Simulation summary

Within PBE, PdAg4Cd2Zn in R-3m is found to have an atomic volume of 17.8 Å³/atom.
Measurements on unstrained GaP (zinc blende, F-43m) find a highest zone-centre phonon of 367.3 cm⁻¹ (300 K, Raman scattering). Within CHGNet 0.3.0 (machine-learned potential), wurtzite GaP in No. 186 (-1% biaxial strain in the (10-10) plane) (remark: without LO-TO splitting) is found to have a highest Γ-point phonon frequency of 220 cm-1.
Zn₃S₂Se in No. 156 (+4.5% biaxial strain in the (0001) plane) was studied in r²SCAN, where its calculated smallest valence-to-conduction band gap at the same k-point equals 1.882 eV.
Os2AgZn4Ga in R-3m was studied in PET-MAD-S 1.6 (machine-learned potential), where its atomic volume equals 14.1 Å³/atom.
YbNaS₂ in No. 166 was studied in PBE (remark: without LO-TO splitting), where its highest Γ-point phonon frequency equals 278 cm-1.
Measurements on FeSe (P63/mmc) find a volume of 17.06 Å³/atom (diffraction). hexagonal FeSe in No. 194 was studied in PET-OMat-S (machine-learned potential), where its atomic volume equals 16.7 Å³/atom.
Within PBE, AlN (+2% uniaxial strain along [0001], other dimensions held) is found to have a lowest zone-center optical phonon frequency (negative if imaginary) of 233.7 cm-1.
Zn₄CdS₄Se in No. 160 (-0.75% biaxial strain in the (0001) plane) was studied in Stillinger-Weber (force field), where its atomic volume equals 21.2 Å³/atom.